Task: estimate the HISS result for rubidium-site barium in LiRbTe (#129) (1/16 substitution).
Answer: calculated largest gap near E_F 3.248 eV and max. atomic spin moment m_s 0.026 μ_B

As measured, undoped HgS (red HgS, P3121) has a band gap of 2.1 eV.
Task: estimate the DSH result for mercury-site hafnium in cinnabar (HgS) (#154) (1/12 substitution).
Answer: calculated largest gap near E_F 0.374 eV and calculated energy separation between the highest filled and lowest empty states 0.259 eV

Q: What does DFT (LDA) give for nitrogen-site phosphorus in InBN2 (#122) (1/16 substitution)?
A: The calculated largest gap near E_F is 1.413 eV and the calculated energy separation between the highest filled and lowest empty states is 1.413 eV.

Task: estimate the r²SCAN+rVV10 result for vanadium-site zinc in VInO4 (#63) (1/6 substitution) (remark: doubtful).
Answer: calculated largest gap near E_F 1.828 eV

Task: estimate the DFT-r2SCAN result for phosphorus-site sulfur (site 3 of 4) in Al6InP4As3 (#160) (1/12 substitution).
Answer: calculated largest gap near E_F 1.461 eV and calculated energy separation between the highest filled and lowest empty states 0.000 eV

Q: What does DD-r²SCANH give for a neutral interstitial fluorine atom in SnIn2CaO6 (#146) (30-atom supercell)?
A: The calculated largest gap near E_F is 2.754 eV, the total spin moment m_s of the cell is 1 μ_B and the max. atomic spin moment m_s is 0.255 μ_B.

Task: estimate the PBE0 result for neutral sulfur on the tellurium site in ZrHfS3Te (#10) (24-atom supercell).
Answer: calculated largest gap near E_F 0.656 eV and calculated energy separation between the highest filled and lowest empty states 0.656 eV

Q: What does r²SCAN+rVV10 give for thallium-site mercury (next to 2 At and 4 Br) in Tl4Br3At (#65) (1/16 substitution)?
A: The calculated largest gap near E_F is 1.195 eV and the calculated energy separation between the highest filled and lowest empty states is 0.221 eV.

Task: estimate the HSE06+D3(BJ) result for Ga2In4TeSe5 (#156).
Answer: calculated largest gap near E_F 0.989 eV and calculated energy separation between the highest filled and lowest empty states 0.989 eV

Task: estimate the DFT-PBEsol result for lithium-site manganese (site 2 of 2) in antifluorite CoLi6O4 (x_Mn = 4.17%) (remark: doubtful).
Answer: calculated largest gap near E_F 0.221 eV

Task: estimate the DFT-HSE06 result for As substituting for Te (next to 2 Cd and 2 Zn) in Cd3ZnS2Te2 (Pmm2) (1 in 8).
Answer: calculated largest gap near E_F 1.080 eV and calculated energy separation between the highest filled and lowest empty states 0.000 eV

As measured, undoped AlAgTe2 (I-42d) has a band gap of 2.35 eV.
Task: estimate the DD-r²SCANH result for silver-site nickel in chalcopyrite AlAgTe2 (1/8 substitution).
Answer: calculated largest gap near E_F 2.257 eV, calculated energy separation between the highest filled and lowest empty states 2.257 eV, total spin moment m_s of the cell 1 μ_B and max. atomic spin moment m_s 0.938 μ_B

Task: estimate the r²SCAN+rVV10 result for nitrogen-site beryllium in CN (#58) (x_Be = 12.5%).
Answer: calculated largest gap near E_F 2.565 eV and calculated energy separation between the highest filled and lowest empty states 0.000 eV

Q: What does vdW-DF3-opt2 give for MoW2Se2Te4 (#187)?
A: The calculated largest gap near E_F is 0.269 eV and the calculated energy separation between the highest filled and lowest empty states is 0.269 eV.

Q: What does M05-2X give for a neutral aluminum vacancy (next to 4 P) in Al5NP4 (#82) (30-atom supercell)?
A: The calculated largest gap near E_F is 3.046 eV, the calculated energy separation between the highest filled and lowest empty states is 3.046 eV, the total spin moment m_s of the cell is 3 μ_B and the max. atomic spin moment m_s is 0.324 μ_B.

In the lab, undoped NiO (R-3m) shows a band gap of 3.86 eV (powder, diffuse reflectance).
Q: What does optB88-vdW+U give for nickel-site rhodium in NiO (#166) (1/14 substitution)?
A: The calculated largest gap near E_F is 1.246 eV and the calculated energy separation between the highest filled and lowest empty states is 0.000 eV.